Computed values

According to r2SCAN meta-GGA, OsSn₂ [No. 69] (with the lattice vectors of FeSn₂) has an electronic DOS in a window of about ±0.4 eV centered on the Fermi energy of 0.662 states/eV per atom.
At the r2SCAN meta-GGA level, Cu₃S₂Se [No. 115] shows a reflectivity at 589 nm of 84.76 %, a refractive index at a wavelength of 589 nm of 0.214, an extinction coefficient at 589 nm of 2.035, a refractive index at a wavelength of 193 nm of 2.371 and an extinction coefficient at 193 nm of 1.944.
According to PET-OMat-S (machine-learned potential), UNi₂Si₂ [No. 129] has a cell volume per atom of 14.7 A^3/atom. When UNi2Si2 (I4/mmm) is measured, the volume is 15.01 Å³/atom (diffraction).
According to DFT (PBEsol), Ag₅BiO₅ [No. 12] (under biaxial strain of -0.8% in the (001) plane) has a cell volume per atom of 14.0 A^3/atom.
According to r2SCAN meta-GGA, Lu₂NiIrAl₄ [No. 38] has an electronic DOS in a window of about ±0.2 eV centered on the Fermi energy of 0.475 states/eV per atom.
According to WC, CoNiP [No. 129] (under biaxial strain of -3% in the (100) plane) (remark: doubtful: the average over energy may be far from the value at the Fermi level itself, and can even change the other way) has an electronic DOS in a window of about ±0.2 eV centered on the Fermi energy of 0.216 states/eV per atom.
According to AM05, TiNbPd₄ [No. 12] (with the lattice vectors of TiVPd₄) has an electronic DOS in a window of about ±0.2 eV centered on the Fermi energy of 0.722 states/eV per atom.
At the r2SCAN meta-GGA level, FeRh₂In [No. 221] shows a net spin moment of 1.13 Bohr magnetons per atom.
According to TM, TiNb₆C₂N₅ [No. 44] has a ΔE_f of -1.08 eV atom⁻¹.
At the DFT (PBEsol) level, MnFe₃Si₄ [No. 146] (under biaxial strain of +0.8% in the (0001) plane) (remark: doubtful: the smearing may have much effect on the result) shows a maximum site-projected spin moment of 0.534 Bohr magnetons.
According to HISS, LiCa₅Ag₅Sn [No. 44] has a theoretical E_g of 0.00 eV.
According to r2SCAN meta-GGA, CdZrN2 [I41/amd] has a cell volume per atom of 13.0 A^3/atom.